DFT results

With AM05, we obtain for SrRhCl6 (R-3m) a magnetic moment per atom of 0.1 μ_B/atom.
Calculations on FeZn2 (Cmcm, #63) with PBEsol+SOC yield a magnetic moment per atom of 0.8 μ_B/atom.
Calculations on V2Cu3Pd3 (C222, #21) with PBEsol (remark: not the ground state) yield a magnetic moment per atom of 0.2 μ_B/atom.
Calculations on Co4Ni6CuAg (I4/mmm, #139) with r²SCAN yield a magnetic moment per atom of 1.0 μ_B/atom.
With BEEF-vdW, we obtain for MnAl (P4/mmm, #123) (at p = 5 GPa) a magnetic moment per atom of 0.9 μ_B/atom.
Calculations on VTi3 (Fm-3m, #225) with PBEsol (remark: doubtful) yield a magnetic moment per atom of 0.1 μ_B/atom.
Calculations on InVO2 (R-3m, #166) (shear strain of +4.5% between the [0001] and [1-100] directions) with LDA yield a magnetic moment per atom of 0.4 μ_B/atom.
Calculations on ilmenite NiTiO3 (R-3) (+3% uniaxial strain along [1-100]) with PBEsol (remark: not the ground state) yield a magnetic moment per atom of 0.4 μ_B/atom. In the lab, unstrained NiTiO3 (R-3) shows a saturation moment per atom of 0.446 μB (in a saturating field, 1.5 K, pulsed-field magnetisation).
Calculations on TiRuFeAl (I-4m2) with PBEsol yield a magnetic moment per atom of 0.2 μ_B/atom.
With SOGGA11, we obtain for Cu4Co4Pt2MnNi (I4/mmm) a magnetic moment per atom of 1.0 μ_B/atom.
With r2SCAN+SOC, we obtain for MgRuAl (Pmmm, #47) a magnetic moment per atom of 0.1 μ_B/atom.
With HISS, we obtain for Fe6MnPdB4 (Amm2, #38) a magnetic moment per atom of 1.7 μ_B/atom.
With PBEsol, we obtain for Ir2NiAg2 (R-3m, #166) a magnetic moment per atom of 0.0 μ_B/atom.
With BLYP, we obtain for MnAuNi (I4mm, #107) (remark: not the ground state) a magnetic moment per atom of 1.4 μ_B/atom.
Calculations on TiVMo2O6 (R3, #146) ((0001) in-plane biaxial strain of +2.4%) with PBEsol (remark: doubtful: it relaxed to a cell whose proportions differ from the given one's by over 8%) yield a magnetic moment per atom of 0.1 μ_B/atom.
Calculations on Mn6Zn2CN (Fm-3m, #225) with r²SCAN (remark: doubtful: two programs disagree under PBEsol) yield a magnetic moment per atom of 2.1 μ_B/atom.